Simulation summary

Calculations on WMoSTe3 in P3m1 with rev-vdW-DF2 yield a lowest optical phonon at the zone centre (negative if imaginary) of 26.06 cm⁻¹.

With DFT-PBE, we obtain for a 2D sheet of VTiP₂S₆ (strained -0.8% along both in-plane axes) (remark: doubtful) a work function of 4.2 eV.

Calculations on nickel magnesium titanium oxide (NiMgTi₂O₆) in R3, #146 with rigid-ion Morse (force field) yield an elastic constant C44 of 58.60 GPa, a Poisson's ratio (Hill average) of 0.294, a longitudinal speed of sound in a polycrystal of 7.983 km/s, a transverse speed of sound in a polycrystal of 4.312 km/s and an elastic Debye temperature of 654.8 K.

With GFN1-xTB (tight binding), we obtain for Co4GeSi3 in R3 (+2% uniaxial strain along [1-100]) an energy relative to the unstrained cell of 2.638 meV/atom and a uniaxial stress, positive in tension of 3.559 GPa.

Calculations on Ba3ZrOsO7 in I4mm with hybrid DFT (HSE06) yield a magnetic moment of 0.2 μB/atom.

With DFT-PBE, we obtain for TaGaCGe in R3m, #160 a density of states within about 0.2 eV of the Fermi level of 0.387 states/eV per atom and a mean Fermi velocity of 6.792 10⁵ m/s.

With MACE-MPA-0 (machine-learned potential), we obtain for lanthanum scandium aluminum oxide (La₂ScAlO₆) in P4/mmm, #123 a volume of 12 Å³/atom.

With GFN1-xTB (tight binding), we obtain for Ti2HfO5 in Cm (+2.4% biaxial strain in the (001) plane) a density of states within about 0.4 eV of the Fermi level of 0.963 states/eV per atom, an energy relative to the unstrained cell of 8.357 meV/atom and a mean in-plane stress, positive in tension of 4.152 GPa.

Calculations on Ge3Sn in Cm with DFT-PBEsol yield a calculated band gap of 0.0 eV.

Calculations on magnesium zinc oxide (Mg₂ZnO₃) in P3̄m1, #164 (under uniaxial strain of -1.2% in the [0001] direction) with DFT-PBE yield a lowest optical phonon at the zone centre (negative if imaginary) of 135.8 cm⁻¹, a mean electronic relative permittivity of 3.728, a long-wavelength refractive index (mean over directions) of 1.931 and a birefringence (extraordinary less ordinary index) of -0.026.

With GLLB-SC, we obtain for Zr₃Hf₂S₇Se₃ in P3m1, #156 an electron effective mass of 0.71 m_e.

Calculations on barium calcium titanium oxide (BaCa₂Ti₃O₉) in Cmmm, #65 (external pressure of 1.5 GPa) with DFT (r2SCAN) yield a lattice constant a of 5.523 Å, a lattice constant b of 16.50 Å, a lattice constant c of 3.893 Å, a density of 4.730 g/cm³, a mean distance to the nearest neighbour of 2.088 Å and a shortest distance from O to its first shell of neighbours of 1.919 Å.

Calculations on CSi₃ in P3m1, #156 with PET-OMat-S (machine-learned potential) yield a bulk modulus of 112 GPa.

With DFT (LDA), we obtain for lead hafnium titanium oxide (Pb₂HfTiO₆) in R3m, #160 an electron effective mass of 1.08 m_e.

Calculations on cobalt palladium germanide (CoPdGe) in P4/nmm, #129 with WC yield a density of states within about 0.2 eV of the Fermi level of 0.981 states/eV per atom, a spin polarisation near the Fermi level of -55.74 % and a largest spin moment on one atom of 0.485 μB.

Calculations on Ta3VO10 in Amm2 with DFT (r2SCAN) (remark: doubtful) yield an electron effective mass of 1.51 m_e.

With revTPSS, we obtain for Co₂Pt₃PdNi₂ intermetallic in Pmm2, #25 a magnetic moment of 0.9 μB/atom.

Calculations on CdZn3S3Se in R3m with PBE+D3 yield a calculated smallest direct gap of 1.546 eV.

Calculations on Ru₂NF₂Cl in Pmmm, #47 with DFT-PBEsol yield a density of states within about 0.2 eV of the Fermi level of 0.530 states/eV per atom.

Calculations on TaVCN in P3m1 with DFT (LDA) yield a density of states within about 0.2 eV of the Fermi level of 0.648 states/eV per atom and a mean Fermi velocity of 2.919 10⁵ m/s.

Calculations on ZrOS in P4̄m2, #115 (external pressure of 15 GPa) with GW (G0W0@PBE) yield a calculated band gap of 2.6 eV.

Calculations on 2H-Ag ((112̄0) plane strained biaxially by +0.75%) with EAM (force field) yield an energy relative to the unstrained cell of 0.879 meV/atom and a mean in-plane stress, positive in tension of 1.099 GPa.

With RPBE, we obtain for NiAs₂Se₆ in P3̄1m, #162 a calculated band gap of 0.0 eV.

With DFT-PBEsol, we obtain for niobium arsenide (NbAs) in I4₁md, #109 ((001) plane strained biaxially by -2.4%) (remark: doubtful) an energy relative to the unstrained cell of 18.33 meV/atom.

Calculations on B1 ScN ((001) plane strained biaxially by -1%) with DFT-PBEsol (remark: without LO-TO splitting) yield a highest zone-center phonon of 336 cm-1. In experiments on ScN (Fm-3m), the highest zone-centre phonon is 340.7 cm⁻¹ (film, spectroscopic ellipsometry).

With DFT-PBEsol, we obtain for hafnium zirconium nitride (Hf₄ZrN₅) in I4/m, #87 ((001) plane strained biaxially by -1.6%) a density of states within about 0.2 eV of the Fermi level of 0.289 states/eV per atom, an energy relative to the unstrained cell of 13.88 meV/atom and a mean in-plane stress, positive in tension of -12.71 GPa.

Calculations on SnPb₄Se₄Te in R3m, #160 with rev-vdW-DF2 yield a formation energy of -0.5 eV/atom.

Calculations on cubic perovskite CsCdF3 in Pm-3m (-2.4% biaxial strain in the (001) plane) with DFT-PBE yield a volume of 18 Å³/atom.

With GFN1-xTB (tight binding), we obtain for WTiS2Se2 in P3m1 a volume of 18 Å³/atom.

Calculations on B3 HfN (external pressure of 5 GPa) with DFT-PBE yield a density of states within about 0.2 eV of the Fermi level of 0.307 states/eV per atom.

With SCAN, we obtain for tantalum vanadium silicide (Ta₃V₇Si₆) in P6̄2m, #189 (remark: doubtful: it includes the strain energy of another functional's geometry) a formation energy of -0.6 eV/atom.

With DFT-PBE, we obtain for rock-salt VC in Fm3̄m, #225 a density of 5.823 g/cm³, a mean distance to the nearest neighbour of 2.078 Å, a lattice constant a of 4.157 Å and a mean distance from the V site to its 6 nearest neighbours of 2.078 Å. Experimentally, it has a density of 5.77 g/cm³ (specific gravity) and a = 4.166 Å (B1 (NaCl)).